Calculated properties

GW (G0W0 from HSE06) predicts that the strontium hafnium sulfide Sr2HfS4 in Pbam, No. 55 ([010] axis strained by +1%, remaining dimensions unchanged) has a calculated smallest direct gap of 2.986 eV.
DFT-LDA gives Ga2BNP2 in Cm a calculated smallest direct gap of 0.615 eV.
HSE predicts that BaPtSeO6 in P312, No. 149 (using the BaPtTeO6 cell parameters) has a calculated smallest direct gap of 3.338 eV.
LAK predicts that Sr2Ag2AsPO8 in Amm2, No. 38 ([010] axis strained by +2%, remaining dimensions unchanged) has a calculated smallest direct gap of 3.070 eV.
DD-RSH-CAM gives ringwoodite (Mg2SiO4) (-1.5% strain applied along the [111] axis) a calculated smallest direct gap of 9.252 eV. As measured, unstrained Mg2SiO4 (forsterite, Pnma) has a band gap of 8.7 eV (300 K, normal-incidence specular reflectance).
HSE predicts that Ga2Al2As3Sb in Amm2 has a calculated smallest direct gap of 0.875 eV.
HSE gives the scandium yttrium aluminum nitride ScY2AlN4 in P2/m, No. 10 a calculated smallest direct gap of 1.254 eV and a hole mass (harmonic mean over directions) of 0.371 m_e.
HISS predicts that the indium scandium aluminum antimonide In3ScAl2Sb6 in Pmm2, No. 25 has a calculated smallest direct gap of 1.523 eV and a hole mass (harmonic mean over directions) of 0.265 m_e.
HSE predicts that the magnesium lanthanum tin oxide MgLa2SnO6 in R-3, No. 148 has a calculated smallest direct gap of 6.163 eV.
SCAN predicts that zinc-blende CdS has a calculated smallest direct gap of 1.425 eV. In experiments on it, the band gap is 2.42 eV (sphalerite, 298 K).
DD-r2SCANH gives anatase TiO2 a calculated smallest direct gap of 4.293 eV. In the lab, it shows a smallest direct gap of 3.5 eV (anatase).
HSE gives Sr2InSbO6 in C2/m, No. 12 a calculated smallest direct gap of 3.614 eV. In experiments on Sr2InSbO6 (P21/c), the band gap is 4.2 eV (powder, diffuse reflectance).
HISS+SOC gives the aluminum tantalum niobium oxide Al2TaNbO8 in Immm, No. 71 a calculated smallest direct gap of 4.093 eV.
HSE predicts that the magnesium mercury lead phosphide MgHgPb2P4 in I-4, No. 82 has a calculated smallest direct gap of 0.252 eV.
HSE predicts that wurtzite BeO in P6_3mc, No. 186 (under +5.4% shear between [0001] and [1-100]) has a calculated smallest direct gap of 9.361 eV. As measured, unstrained BeO (P63mc) has a band gap of 10.6 eV.
HSEsol predicts that Cd2SSe in R3m, No. 160 has a calculated smallest direct gap of 1.487 eV.
GW (G0W0 from HSE06) gives CGe2Si5 in I-42m, No. 121 a calculated smallest direct gap of 1.004 eV.
DD-r2SCANH predicts that KAgSe in P4/nmm (+5.4% shear strain between [001] and [110]) has a calculated smallest direct gap of 1.896 eV.
GW (G0W0 from r2SCAN) predicts that Na2HgBr2I2 in P1 has a calculated smallest direct gap of 4.743 eV.
DD-RSH-CAM gives wolframite-type GaTaO4 in P2/c, No. 13 (-1% strain applied along the [100] axis) a calculated smallest direct gap of 6.626 eV.
HSE predicts that CuAuCdGeS3Te in P1, No. 1 (remark: doubtful: two programs disagree under PBEsol) has a calculated smallest direct gap of 0.956 eV.
OFR2 gives Ba2LaSbO6 in Fm-3m a calculated smallest direct gap of 4.345 eV.
BLYP gives LuGeNO2 in Imma, No. 74 a calculated smallest direct gap of 1.463 eV.
HSE predicts that ZnGeO3 in Amm2, No. 38 has a calculated smallest direct gap of 3.376 eV.
TASK predicts that Ag2TaAsO6 in P-1, No. 2 has a calculated smallest direct gap of 3.030 eV.
HSE gives Li2PbGeS4 in I-42m (+2.4% uniaxial strain along [001]) a calculated smallest direct gap of 3.044 eV.
HSE gives GaAl3BAs5 in R3m, No. 160 (-0.75% (0001) biaxial strain) a calculated smallest direct gap of 1.026 eV, an energy relative to the unstrained cell of 1.314 meV/atom and a mean in-plane stress, positive in tension of -1.342 GPa.
HSE predicts that BaGaBi intermetallic in P3m1, No. 156 has a calculated smallest direct gap of 0.733 eV.
DFT-LDA predicts that the sodium zinc aluminum sulfide NaZn2AlS4 in I-42m, No. 121 has a calculated smallest direct gap of 2.195 eV.
HSE gives the beryllium zinc sulfide BeZn2S3 in Imm2, No. 44 a calculated smallest direct gap of 4.267 eV.
r2SCAN+D3(BJ)-ATM gives Fr5CuO2Te in P4/mmm, No. 123 (-1% (110) biaxial strain) a calculated smallest direct gap of 0.572 eV.
HSE gives the mercury zinc selenide Hg3Zn2Se5 in Imm2, No. 44 a calculated smallest direct gap of 0.631 eV.